monoclinic Mn3Ga2O8 (C2/m, No. 12) was studied in r2SCAN+U, where its shear modulus G equals 65 GPa and its E equals 165 GPa.
When CoGe (P213) is measured, the band gap is 0 eV (metallic, no gap). Within HSE06 hybrid DFT, cubic CoGe is found to have a computed band gap of 0.00 eV.
trigonal CsCu3O2 (P-3m1, No. 164) was studied in HSE06 hybrid DFT, where its computed band gap equals 2.79 eV.
orthorhombic Hf3ZnN(130) surface (Cmcm, No. 63) was studied in r2SCAN+rVV10, where its surface energy equals 2.21 J m-2.